Compound; Space group; Method; Result; experimental value
triclinic C9H14CuF3O3S; P-1; r2SCAN+rVV10 shifted to the HSE06 gap; "n (λ = 589 nm, E at 27° to a) 1.58; refractive index for 589 nm light polarised at an angle of 30° to the b-axis 1.61; principal index of refraction at λ = 589 nm with vibration direction 33° from c 1.64"; -
triclinic CaHfTi2O7; P-1; r2SCAN shifted to the HSE06 gap; "n (λ = 589 nm, E at 25° to a) 2.18; refractive index for 589 nm light polarised at an angle of 54° to the b-axis 2.19; principal index of refraction at λ = 589 nm with vibration direction 14° from c 2.27"; -
monoclinic KFeInF6; C2/c; r2SCAN+U shifted to the HSE06 gap; "principal index of refraction at λ = 589 nm with vibration direction 3° from c 1.43; index of refraction for b-polarized light (589 nm) 1.45; refractive index (589 nm, nearly ⊥ bc plane) 1.45"; -
monoclinic CaMgSn; P2_1/m; r2SCAN shifted to the HSE06 gap; "n (λ = 589 nm, E at 31° to a) 4.86; principal index of refraction at λ = 589 nm with vibration direction 31° from c 4.95; index of refraction for b-polarized light (589 nm) 5.20"; -
monoclinic RbTl2BrF2; P2_1/m; r2SCAN+rVV10 shifted to the HSE06 gap; "principal index of refraction at λ = 589 nm with vibration direction 16° from c 1.99; index of refraction for b-polarized light (589 nm) 2.02; n (λ = 589 nm, E at 32° to a) 2.10"; -
monoclinic BeP2; C2/c; r2SCAN shifted to the HSE06 gap; "principal index of refraction at λ = 589 nm with vibration direction 39° from c 3.20; index of refraction for b-polarized light (589 nm) 3.23; n (λ = 589 nm, E at 20° to a) 3.24"; -
triclinic C15H12ClFN2O5; P-1; r2SCAN+rVV10 shifted to the HSE06 gap; "n (λ = 589 nm, E at 36° to a) 1.59; refractive index for 589 nm light polarised at an angle of 25° to the b-axis 1.91; principal index of refraction at λ = 589 nm with vibration direction 48° from c 2.08"; -
hexagonal MoSe2; P-6m2; r2SCAN+rVV10 shifted to the HSE06 gap; "ordinary-ray index of refraction at a wavelength of 589 nm 4.70; index of refraction for c-polarized light (589 nm) 3.30"; "MoSe2 (2H, P63/mmc): refractive index = 4.93 (at 590 nm, Kramers-Kronig reflectivity); MoSe2 (layered, uniaxial, P63/mmc): refractive index = 4.21 (at 1550 nm, in the basal plane, spectroscopic ellipsometry)"
Li2TeBr6; P-31m; r2SCAN shifted to the HSE06 gap + spin-orbit coupling; "ordinary-ray index of refraction at a wavelength of 589 nm 2.68; index of refraction for c-polarized light (589 nm) 2.59"; -
Mn2UNpO8; Cmmm; r2SCAN+U shifted to the HSE06 gap; "refractive index along the a axis at 589 nm 2.70; index of refraction for b-polarized light (589 nm) 1.46; index of refraction for c-polarized light (589 nm) 3.24"; -
triclinic AsO2; P-1; r2SCAN+rVV10 shifted to the HSE06 gap; "refractive index for 589 nm light polarised at an angle of 36° to the b-axis 1.88; n (λ = 589 nm, E at 33° to a) 1.91; principal index of refraction at λ = 589 nm with vibration direction 21° from c 2.05"; -
orthorhombic CsGdMnTe3; Cmcm; r2SCAN+rVV10 shifted to the HSE06 gap; "refractive index along the a axis at 589 nm 2.93; index of refraction for b-polarized light (589 nm) 2.57; index of refraction for c-polarized light (589 nm) 2.99"; -